First-principles data

VPbGe2O7 in Ama2, no. 40 | PBE+U | lattice parameter along the a axis 7.437 angstrom | length of lattice vector b 15.72 angstrom | c lattice constant 5.519 angstrom
Mn2W2O7 in C2/m | PBE+U | lattice parameter along the a axis 12.16 angstrom | length of lattice vector b 3.880 angstrom | c lattice constant 6.470 angstrom | lattice angle β of the conventional cell 91.40 °
SiC3O8 in C2, no. 5 | GGA-PBEsol | lattice parameter along the a axis 5.928 angstrom | length of lattice vector b 5.903 angstrom | c lattice constant 5.921 angstrom | mass density 3.079 g/cm3 | average nearest-neighbour interatomic distance 1.390 angstrom | lattice angle β of the conventional cell 90.32 °
Ga2BaAs2 in P2_1/c, no. 14 | GGA-PBE | lattice parameter along the a axis 7.625 angstrom | length of lattice vector b 10.12 angstrom | c lattice constant 7.719 angstrom | mass density 5.274 g/cm3 | average nearest-neighbour interatomic distance 2.701 angstrom | lattice angle β of the conventional cell 115.6 °; vs experiment: a = 7.495 Å (single crystal, single-crystal X-ray diffraction, on the paper's own axes); Ga2BaAs2 (phase not stated): density = 5.53 g/cm³ (200 K, calculated from X-ray cell)
Sc3Al2N5 in Immm | GGA-PBEsol | lattice parameter along the a axis 3.046 angstrom | length of lattice vector b 4.387 angstrom | c lattice constant 15.22 angstrom | mass density 4.227 g/cm3 | average nearest-neighbour interatomic distance 2.120 angstrom | d_min(N–first shell) 2.081 angstrom
orthorhombic PtSi in Pnma, +1.5% biaxial strain in the (001) plane | GGA-PBE | lattice parameter along the a axis 5.742 angstrom | length of lattice vector b 3.690 angstrom | c lattice constant 5.898 angstrom | mass density 11.86 g/cm3 | average nearest-neighbour interatomic distance 2.440 angstrom | d_min(Si–first shell) 2.440 angstrom; vs experiment: PtSi (Pnma): a = 5.595, b = 3.603, c = 5.932 Å (diffraction, on the paper's own axes); unstrained PtSi (orthorhombic, Pnma): density = 12.4 g/cm³ (298 K)
CoFe6 in C2/m, no. 12 | GGA-PBE | lattice parameter along the a axis 16.34 angstrom | length of lattice vector b 4.020 angstrom | c lattice constant 2.462 angstrom | mass density 8.133 g/cm3 | average nearest-neighbour interatomic distance 2.455 angstrom | lattice angle β of the conventional cell 95.75 °
Ga2B2N3P in Pmm2, no. 25, P = 2 GPa | rev-vdW-DF2 | lattice parameter along the a axis 3.018 angstrom | length of lattice vector b 6.176 angstrom | c lattice constant 5.367 angstrom | mass density 3.885 g/cm3 | average nearest-neighbour interatomic distance 1.607 angstrom
AlCoMnSi in F-43m, no. 216 | GGA-PBE | lattice parameter along the a axis 5.638 angstrom | mass density 6.262 g/cm3 | average nearest-neighbour interatomic distance 2.441 angstrom | d_min(Al–first shell) 2.441 angstrom | maximum first-shell bond length around aluminum 2.441 angstrom
Ga4In4S3Se5 in P3m1, no. 156 | PBE+D3(BJ) | lattice parameter along the a axis 3.831 angstrom | c lattice constant 32.34 angstrom | mass density 4.967 g/cm3 | average nearest-neighbour interatomic distance 2.525 angstrom
Cd2ZnS2Se in P3m1 | GGA-PBE | lattice parameter along the a axis 4.130 angstrom | c lattice constant 10.25 angstrom | mass density 4.750 g/cm3 | average nearest-neighbour interatomic distance 2.511 angstrom | d_min(Zn–first shell) 2.472 angstrom | maximum first-shell bond length around zinc 2.473 angstrom
orthorhombic InS, (001) in-plane biaxial strain of -2.25% | GGA-PBEsol | lattice parameter along the a axis 4.259 angstrom | length of lattice vector b 10.46 angstrom | c lattice constant 4.006 angstrom | mass density 5.466 g/cm3 | average nearest-neighbour interatomic distance 2.489 angstrom | d_min(In–first shell) 2.489 angstrom; vs experiment: InS (orthorhombic, Pnnm): a = 4.451, b = 10.65, c = 3.946 Å (single crystal, 275 K, single-crystal X-ray diffraction, on the paper's own axes); unstrained InS (Pnnm): density = 5.18 g/cm³
TiWCN in P3m1, -1% uniaxial strain along [0001] | GGA-PBEsol | lattice parameter along the a axis 2.893 angstrom | c lattice constant 5.505 angstrom | mass density 10.73 g/cm3 | average nearest-neighbour interatomic distance 2.153 angstrom | d_min(C–first shell) 2.138 angstrom | maximum first-shell bond length around carbon 2.183 angstrom
In2PSb in P3m1, at 1 GPa | LDA | lattice parameter along the a axis 4.293 angstrom | c lattice constant 7.109 angstrom | mass density 5.596 g/cm3 | average nearest-neighbour interatomic distance 2.581 angstrom | d_min(P–first shell) 2.515 angstrom | maximum first-shell bond length around phosphorus 2.583 angstrom
In2SeS in R3m, -0.75% uniaxial strain along [0001] | PBE+D3(BJ) | lattice parameter along the a axis 3.965 angstrom | c lattice constant 24.35 angstrom | mass density 5.120 g/cm3 | average nearest-neighbour interatomic distance 2.598 angstrom | d_min(S–first shell) 2.555 angstrom | maximum first-shell bond length around sulfur 2.555 angstrom
Mo5W3N8 in P-3m1, no. 164, (0001) in-plane biaxial strain of -1% | r²SCAN | lattice parameter along the a axis 2.822 angstrom | c lattice constant 23.09 angstrom | mass density 11.93 g/cm3 | average nearest-neighbour interatomic distance 2.151 angstrom | d_min(W–first shell) 2.120 angstrom | maximum first-shell bond length around tungsten 2.211 angstrom